formula  space group  case  functional  V/N [Å^3/atom]  experiment
As2K2Pt  Cmcm  -  DFT (r2SCAN)  28  -
Ag2PdF6  P-3m1  -  DFT (r2SCAN)  13  -
BeF9Ni2  P1  -  r²SCAN+U  11  -
Lu2O8TiW  P2  -  r²SCANh  11  -
Ta2Be10C7  P-3m1  -  r²SCAN+rVV10  8  -
MgO6V3  P1  -  r²SCAN+U  10  -
Bi2FeNaS5  Cccm  -  DFT (r2SCAN)  24  -
GeLiO6Re  P312  -  DFT (r2SCAN)  11  -
BeKO4P  P63  -  DFT (r2SCAN)  12  BeKO4P (Pna21): volume 12.51 Å³/atom (diffraction)
Br2ITl  R-3m  -  r²SCAN+rVV10  45  -
CaGe2Ir4Zn2  Immm  -  DFT (r2SCAN)  16  -
LiMgO6OsTi  R3  -  DFT (r2SCAN)  10  -
PaSbTe  I4/mmm  no spin  r²SCAN+rVV10  28  -
AcAgMgP2  P3m1  -  DFT (r2SCAN)  23  -
Br4N2SrTi2  P21/m  -  r²SCAN+rVV10  24  -
Cl6IrRb2  Fm-3m  -  r²SCAN+rVV10  26  -